Sc2S3 (R-3c)
functional: DFT-r2SCAN
calculated smallest direct gap: 2.094 eV
measured: Sc2S3 (Fddd): band gap = 2.53 eV (powder, diffuse reflection spectroscopy)

beryllium cadmium oxide (BeCdO2) (I-42d, No. 122), external pressure of 12 GPa
functional: DFT-HSE06
calculated smallest direct gap: 3.238 eV

barium iridium boride (BaIr3B2) (P6/mmm, No. 191)
functional: DFT (LDA)
formation energy: -0.45 eV per atom

intermetallic Ag2IrCuAl2 (F222, No. 22)
functional: r2SCAN+SOC
remark: doubtful: this method may have relaxed the cell to another structure than the given one
formation energy: -0.15 eV per atom

AlBP2 (Pmn21, No. 31), uniaxially strained by +0.8% along [001]
functional: GW (G0W0@r2SCAN)
calculated smallest direct gap: 1.579 eV

Co6Zn3Si2Ge (Cmmm, No. 65)
functional: HSE12
calculated band gap: 0.00 eV

yttrium platinum silicide (Y2PtSi) (Amm2, No. 38)
functional: PET-OMAD-S (machine-learned potential)
formation energy: -1.07 eV per atom

CsKPdI2Cl2 (P2/m)
functional: SevenNet-l3i5 (machine-learned potential)
remark: doubtful: the cell and its end members may not have kept one structure
energy of mixing from CsKPdCl4 and CsKPdI4 in the Pmmm structure: -11.42 meV/atom

ordered In0.6Ga0.4P0.8Sb0.2 (R3m, No. 160), +1.6% biaxial strain parallel to (0001)
functional: DFT-r2SCAN
lowest optical phonon at the zone centre (negative if imaginary): 31.22 cm⁻¹

CuGaSn2O6 (R3)
functional: SevenNet-l3i5 (machine-learned potential)
elastic constant C44: 31.51 GPa
Poisson's ratio (Hill average): 0.342
longitudinal speed of sound in a polycrystal: 5.452 km/s
transverse speed of sound in a polycrystal: 2.675 km/s
elastic Debye temperature: 392.8 K

AuBC4N4 (P-43m)
functional: DFT-HSE06
calculated band gap: 5.37 eV

Ti2AlSiGe (Imm2, No. 44)
functional: DFT-PBEsol
lowest optical phonon at the zone centre (negative if imaginary): 106.5 cm⁻¹